monoclinic ordered TiSi0.5Ge1.5 (#5), -0.5% uniaxial strain along [001] by r2SCAN => a-axis lattice constant 4.975 Å, unit-cell parameter b 8.532 Å, c 4.981 Å, theoretical density 6.170 g/cc, nearest-neighbor distance averaged over all atoms 2.589 Å, smallest first-neighbour distance of germanium 2.587 Å
tetragonal MnCuAlSn (#99) by PBE => mean density of states in a window of roughly ±0.4 eV centred on EF 0.567 states/eV per atom, maximum spin magnetic moment on a single atom 2.583 μ_B
orthorhombic CsYHgSe3 (#63), +2% biaxial strain in the (001) plane, other dimensions held by r2SCAN => nearest-neighbor distance averaged over all atoms 2.878 Å, smallest first-neighbour distance of mercury 2.601 Å, maximum distance from Hg to its first-shell neighbors 2.772 Å
monoclinic Pt3Hg3Ga2 (#6) by PBEsol => theoretical bandgap energy 0.0 eV
tetragonal SmCo2Ge2 (#139), -2.4% biaxial strain in the (001) plane by PBEsol => a-axis lattice constant 3.840 Å, c 10.53 Å, theoretical density 8.848 g/cc, nearest-neighbor distance averaged over all atoms 2.443 Å, smallest first-neighbour distance of cobalt 2.293 Å, maximum distance from Co to its first-shell neighbors 2.293 Å; vs measured: unstrained SmCo2Ge2 (CeAl2Ga2 type, I4/mmm): a = 4.016, c = 10.133 Å
monoclinic Ru5Cu2Al3 (#10), at 15 GPa by PBEsol => theoretical bandgap energy 0.0 eV
monoclinic NaN3 (sodium azide) (#12), at 4.5 GPa by rev-vdW-DF2 => average volume per atom 12 Å3/atom
cubic potassium niobate, +0.75% shear strain between [001] and [110] by PBE => energy difference ΔE with respect to the unstrained lattice 0.220 meV/atom, shear stress 0.704 GPa
monoclinic In6As5Sb (#6) by r2SCAN+D3(BJ)+SOC (remark: doubtful: it includes the strain energy of another functional's geometry) => ΔHf -0.3 eV per atom
rhombohedral PbSi6C7 (#160) by PBEsol => ΔHf 0.1 eV per atom
In2SbAs (Pmm2) by PET-OMAD-S+D3(BJ) (machine-learned potential) => average volume per atom 30 Å3/atom
hexagonal ZrTi2 (#191) by PBE => average volume per atom 19 Å3/atom
rhombohedral Cs4InNbBr12 (#166) by SevenNet-l3i5 (machine-learned potential) => ΔHf -1.4 eV per atom
monoclinic ordered Ta0.25Nb0.75N (#12), at 2.5 GPa by PBEsol => average volume per atom 10 Å3/atom
tetragonal hafnium oxide by PBE => average volume per atom 11 Å3/atom; vs measured: HfO2 (P21/c): volume = 11.53 Å³/atom (diffraction)
SbVSe4 (P-6m2), +1% biaxial strain in the (0001) plane by LDA => mean density of states in a window of roughly ±0.2 eV centred on EF 0.494 states/eV per atom, spin polarization P close to the Fermi level -26.73 %, maximum spin magnetic moment on a single atom 1.106 μ_B
rhombohedral ordered Zr0.5Ti0.5O2 (#166) by PBEsol => a-axis lattice constant 3.515 Å, c 16.80 Å, theoretical density 5.628 g/cc, nearest-neighbor distance averaged over all atoms 2.088 Å; vs measured: Zr0.5Ti0.5O2 (orthorhombic, Pbcn): density = 5.15 g/cm³ (theoretical density from unit cell)
tetragonal Tl2CdGeTe4 (#121), +2% uniaxial strain along [001] by PET-MAD-S 1.6 (machine-learned potential) => lowest Γ-point phonon frequency excluding acoustic modes (imaginary reported as negative) 21.14 cm^-1
AuFe (R-3m) by MACE-MPA-0 (machine-learned potential) => ΔHf 0.3 eV per atom
monoclinic Rb2Fe2Ta4O13 (#12) by r2SCAN => maximum spin magnetic moment on a single atom 3.640 μ_B
rhombohedral ScAlO3 (scandium aluminate) (#148), R3 order with 36% unlike pairs by PBEsol => theoretical bandgap energy 4.2 eV
rhombohedral Sb2Te3 (antimony telluride) (#166), +1% biaxial strain in the (0001) plane by optB88-vdW => lowest Γ-point phonon frequency excluding acoustic modes (imaginary reported as negative) 34.16 cm^-1
monoclinic SnSi2O6 (#5), +1.5% biaxial strain in the (001) plane, other dimensions held by optB88-vdW => theoretical bandgap energy 3.3 eV
rhombohedral Li2TaSbO6 (#146) by PET-OMat-S (machine-learned potential) => bulk modulus 141 GPa